Formula, Symmetry, Case, Theory, Remark, Mean atomic volume [Å³/atom], observed
BaAgSnSb, Cmcm, -, HSE06 hybrid DFT, -, 30, -
GaAlS3, Cmc21, -, rVV10, -, 20, -
Y2S2Te, P-3m1, -, DFT (PBEsol), -, 26, -
ZrNi2Cu3, P6/mmm, -, DFT (PBEsol), -, 13, -
LaMn2AlGaC, P4mm, -, SevenNet-0 (machine-learned potential), -, 15, -
LuInSe2, R3m, "(0001) biaxial strain, ε = -1%", PET-MAD-S 1.6 (machine-learned potential), -, 27, -
ditin trioxide (Sn2O3), C2/m, -, r2SCAN+D3(BJ), -, 16, -
stannite Cu2HgGeS4, I-42m, -, DFT (PBEsol), -, 19, volume 19.84 Å³/atom (diffraction)
WSiC2, Pmn21, -, SG4, -, 11, -
RuCuZn2, Fm-3m, -, DFT (PBEsol), -, 13, -
ThCr2Si2-type SrRh2As2, -, [001] axis strained uniaxially by +1.2%, DFT (PBEsol), -, 19, -
Mg3Ca, Fm-3m, -, MACE-MPA-0 (machine-learned potential), -, 26, -
PtRhB2, I-4m2, at 1.5 GPa, OFR2, -, 13, -
TiNbSi4C6, Pmm2, -, MACE-MPA-0 (machine-learned potential), -, 12, -
RhAsSe, P213, at a pressure of 5 GPa, DFT (PBEsol), -, 17, -
Mg2Sn3O8, C2/m, -, rigid-ion Morse (force field), -, 12, -
columbium (Nb), -, -, vdW-DF-cx, -, 18, volume 18.56 Å³/atom (diffraction)
hexagonal La2O3, P-3m1, +2.4% biaxial strain in the (10-10) plane, PET-OMat-S (machine-learned potential), -, 17, unstrained La2O3 (Ia-3): volume 18.62 Å³/atom (diffraction)
Sb2Te5, Fdd2, -, optPBE-vdW, doubtful: it relaxed to a cell whose proportions differ from the given one's by over 8%, 42, -
IrPS, Pmn21, -, r2SCAN meta-GGA, -, 16, -
ScHgGaAl, Pmmm, -, DFT-LDA, -, 17, -
C2GeSi9, P3m1, -, PET-MAD-S 1.6 (machine-learned potential), -, 17, -
Cu2CaGeTe4, I-42m, -, r2SCAN meta-GGA, -, 30, -
CaY2SnO6, R3, "(10-10) biaxial strain, ε = +4.5%", DFT (PBEsol), -, 14, -